{"compound": "RbAg7Ta4Nb4O24", "space_group": "I4mm", "method": "DFT-HSE06", "calculated Eg [eV]": 2.87}
{"compound": "BiAsSe3", "space_group": "Pnma", "method": "r2SCAN+D4", "calculated Eg [eV]": 1.17}
{"compound": "SrBiO3", "space_group": "P21/c", "method": "G0W0 with spin-orbit coupling", "calculated Eg [eV]": 1.21}
{"compound": "Be15TiS16", "space_group": "I-43m", "method": "DFT-HSE06", "calculated Eg [eV]": 1.87}
{"compound": "cadmium metastannate (CdSnO3)", "space_group": "Pnma", "method": "DFT-HSE06", "calculated Eg [eV]": 2.56, "experimental value": "band gap = 3.0 eV (powder)"}
{"compound": "scheelite-type barium tungsten oxide", "method": "DD-r2SCANH with spin-orbit coupling", "calculated Eg [eV]": 7.85}
{"compound": "RuSeS", "space_group": "P213", "method": "DFT-HSE06", "calculated Eg [eV]": 1.44}
{"compound": "CuMg2GaTe4", "space_group": "I-42m", "method": "HSE06+D3", "calculated Eg [eV]": 2.02}